Computed values

alpha-cristobalite GeO₂ (P4₁2₁2), beryllium dopant on a germanium site, on 1 of 8 sublattice sites / HSE06 / calculated widest gap near the Fermi level 2.458 eV / calculated gap between filled and empty levels 1.566 eV / net spin moment of the cell 2 μB / largest spin moment on one atom 0.443 μB [measured: undoped GeO2 (rutile, P42/mnm): band gap 4.6 eV]
SrAuP (Immm), (100) surface, 8.6 Å film / r2SCAN / mean distance to the nearest neighbour 2.626 Å / distance between the film's outermost nuclei 6.534 Å / shortest distance between two atoms 2.263 Å
Zr₂WGe₂(100) (P4/mbm), t_film = 10.2 Å / r2SCAN / work function 3.98 eV
In₃Au (Fm3̄m) / WC / volume 23.0 Å³ per atom
6R-TaS₂, lutetium dopant on a tantalum site (site 1 of 2), on 1 of 8 sublattice sites / r²SCAN+SOC / density of states within about 0.4 eV of the Fermi level 0.411 states/eV per atom
SnGe₅ (P6₃mc), aluminum dopant on a germanium site (site 3 of 5), on 1 of 40 sublattice sites / r2SCAN / lattice constant a 4.105 Å / lattice constant c 20.43 Å / mean distance from the doped site to its 4 nearest neighbours 2.482 Å / change in volume per atom -0.128 %
Fe₂Ir₅Ni₂(100) (C2/m), t_film = 10.5 Å / HSE06 (remark: not the ground state) / net moment 1.28 μB per atom
TiTaMo₂ (P4/mmm), neutral tantalum vacancy, 32-atom cell, chemical potentials of the pure elements / PET-MAD-S 1.6 (machine-learned potential) / defect formation energy 4.41 eV
Mg₂YIn₃ (C2/m) / mBEEF / density of states within about 0.4 eV of the Fermi level 0.392 states/eV per atom
CaPb2Br6 (C2/m) / rVV10 / energy of formation -1.57 eV per atom
bct Sn(101) (I4/mmm), t_film = 7.7 Å / r²SCAN+SOC (remark: doubtful) / density of states within about 0.2 eV of the Fermi level 0.458 states/eV per atom
PtAgBi₆ (R3̄), neutral bismuth on the silver site, 32-atom cell, chemical potentials of the pure elements / r2SCAN (remark: doubtful) / defect formation energy 0.13 eV
chalcopyrite MgSiP₂ / HISS / calculated widest gap near the Fermi level 2.291 eV / calculated gap between filled and empty levels 2.291 eV [measured: band gap 2.34 eV (chalcopyrite, UV-vis-NIR transmittance)]
Ni₉Al₃C (P4/mmm), lead dopant on an aluminum site (site 1 of 2), 16.7% Pb-doped / HISS (remark: doubtful: the average over energy may be far from the value at the Fermi level itself, and can even change the other way) / density of states within about 0.4 eV of the Fermi level 0.323 states/eV per atom
Pb5S2Se2Te (Cm), neutral Li interstitial, 30-atom cell / AM05 / calculated widest gap near the Fermi level 0.466 eV / calculated gap between filled and empty levels 0.000 eV
EuAgP (P63/mmc), Bi substituting for P, 1 in 8 / MACE-MPA-0 (machine-learned potential) / substitution energy 1.09 eV